When Mo2W [#69] (+1% axial strain in the [010] direction) is calculated with PBE, the distance from W to its farthest first-shell neighbor is 2.763 Å and the avg. transverse strain ε_T is -0.309 %.
When Sc2GeSnO7 [#8] is calculated with mBJ, the electron effective mass is 0.88 mₑ.
We ran PET-MAD-S 1.6 (machine-learned potential) on HfWSi4 [C2/m] and found that its Hill shear modulus is 108.0 GPa and its Young's modulus (Voigt–Reuss–Hill average) is 261.1 GPa.
We ran LDA on BaK2GeO4 [#5] (at the lattice parameters of K2PbGeO4) (remark: doubtful) and found that its m_h* (harmonic average over directions) is 1.748 mₑ.
When a free-standing 2D crystal of PbSnSSe (biaxial in-plane strain ε = -0.75%) is calculated with revPBE, the m_h* (harmonic average over directions) is 0.182 mₑ.
We ran PBEsol on alpha-PbO2-type stannic oxide (remark: without LO-TO splitting) and found that its top zone-centre optical mode is 713 cm^-1. When SnO2 (rutile, P42/mnm) is measured, the highest zone-centre phonon is 779.2 cm⁻¹ (powder, Raman).
We ran LDA on Y3In3AlGaN8 [Cm] and found that its unit-cell parameter a is 21.06 Å, its lattice parameter b is 3.256 Å, its c lattice constant is 5.652 Å, its volumetric mass density is 7.058 g/cm^3, its average distance from each atom to its closest neighbor is 2.225 Å and its β angle of the conventional unit cell is 95.33 °.
When Co7Fe9 [#221] (-2.4% axial strain in the [110] direction) is calculated with PBE, the cell volume per atom is 11.4 A^3/atom.
When SnZn2GeO6 [#146] (biaxial ε_∥ = +3%, (0001) plane) is calculated with SevenNet-0 (machine-learned potential), the cell volume per atom is 11.2 A^3/atom.
When ZrTiI8 [C2] (-0.5% biaxial strain in the (100) plane) is calculated with r2SCAN+D3(BJ), the energy relative to the unstrained structure is 0.284 meV/atom and the direction-averaged in-plane stress σ_ip (positive for tension) is -0.188 GPa.
When W2AlCuO8 [#15] is calculated with PBE (remark: doubtful: it includes the strain energy of another functional's geometry), the ΔH_f is -2.10 eV/atom.
When VZrS2Se2 [P-3m1] (-1.5% biaxial strain in the (0001) plane) is calculated with PBE+D3(BJ), the unit-cell parameter a is 3.438 Å, the c lattice constant is 11.46 Å, the volumetric mass density is 5.156 g/cm^3, the average distance from each atom to its closest neighbor is 2.520 Å, the minimum distance from V to its nearest neighbors is 2.397 Å and the distance from V to its farthest first-shell neighbor is 2.397 Å.
When VMoS3Se [#156] (+1.5% axial strain in the [1-100] direction) is calculated with vdW-DF2, the calculated band gap E_g is 0.00 eV.
We ran r2SCAN+rVV10 on GeBi3SbSe7 [#156] and found that its cell volume per atom is 27.5 A^3/atom.
We ran PBEsol on ordered PbS0.5Se0.5 [#10] (+2% biaxial strain parallel to (010), zero out-of-plane strain) and found that its calculated band gap E_g is 0.19 eV. Experiment gives unstrained PbS0.5Se0.5 (alloy, Fm-3m) a band gap of 0.33 eV (300 K).
We ran PBE on Zn3InAlO6 [R3m] and found that its electron effective mass is 0.23 mₑ.
When Ba3AlNbO7 [I4mm] is calculated with SevenNet-l3i5 (machine-learned potential) (remark: without LO-TO splitting), the top zone-centre optical mode is 698 cm^-1.
We ran MACE-MPA-0 (machine-learned potential) on Cd6SSe4Te [#156] (remark: without LO-TO splitting) and found that its top zone-centre optical mode is 247 cm^-1.
When W2C (tungsten semicarbide) [#60] is calculated with PBEsol, the DOS near E_F (about ±0.4 eV) is 0.470 states/eV per atom.
We ran PBEsol on ordered W0.5Mo0.5N [#9] (biaxial ε_∥ = +1%, (010) plane) and found that its DOS near E_F (about ±0.4 eV) is 0.402 states/eV per atom, its energy relative to the unstrained structure is 4.442 meV/atom and its direction-averaged in-plane stress σ_ip (positive for tension) is 7.276 GPa.
We ran PBE on HfGeO4 (hafnium germanate) [#115] and found that its electron effective mass is 0.24 mₑ.
When VTaO5 [#11] is calculated with B3LYP, the calculated band gap E_g is 3.28 eV.
When LuScF6 [#10] is calculated with PBE, the Hill shear modulus is 33.98 GPa, the Young's modulus (Voigt–Reuss–Hill average) is 90.82 GPa, the ν (Hill average) is 0.336, the polycrystalline longitudinal elastic wave velocity v_l is 5.162 km/s and the shear sound speed (polycrystalline) is 2.564 km/s.
When alpha-PbO2-type titania (+1% axial strain in the [001] direction) is calculated with r²SCAN, the calculated minimum vertical band gap is 3.019 eV. In the lab, unstrained TiO2 (anatase, I41/amd) shows a smallest direct gap of 3.5 eV.
We ran PBE+U on MoMn6Sr4O16 [#217] and found that its net spin moment is 0.89 μB per atom.
When ZnSnF6 (zinc hexafluorostannate) [#6] (biaxial ε_∥ = -1%, (100) plane) is calculated with PBE+D3(BJ), the electron effective mass is 0.47 mₑ.
We ran PW91 on Pb2Sn2S3Te [Pmmm] and found that its calculated band gap E_g is 0.00 eV.
When Al2O3 (aluminium oxide) [#160] (+0.8% axial strain in the [0001] direction) is calculated with PBE (remark: without LO-TO splitting), the top zone-centre optical mode is 829 cm^-1. Experimentally, unstrained Al2O3 (corundum, R-3c) has a highest zone-centre phonon of 751 cm⁻¹ (ceramic, Raman backscattering).
We ran r2SCAN+D3(BJ) on Bi3SbS6 [#166] (remark: doubtful: it includes the strain energy of another functional's geometry) and found that its ΔH_f is -0.43 eV/atom.
When Al8Cu3Rh [#5] is calculated with MACE-MPA-0 (machine-learned potential) (remark: without LO-TO splitting), the top zone-centre optical mode is 335 cm^-1.
We ran MACE-MPA-0+D3(BJ) (machine-learned potential) on HfSSe [#156] and found that its cell volume per atom is 22.7 A^3/atom.
When double perovskite strontium magnesium tungstate [#87] (biaxial ε_∥ = -1%, (001) plane) is calculated with PBE, the unit-cell parameter a is 5.571 Å, the c lattice constant is 8.117 Å, the volumetric mass density is 6.321 g/cm^3, the average distance from each atom to its closest neighbor is 2.084 Å, the minimum distance from O to its nearest neighbors is 1.931 Å and the distance from O to its farthest first-shell neighbor is 2.110 Å. Experimentally, unstrained Sr2MgWO6 (I4/m) has a = 5.588, c = 7.945 Å (295 K, powder diffraction).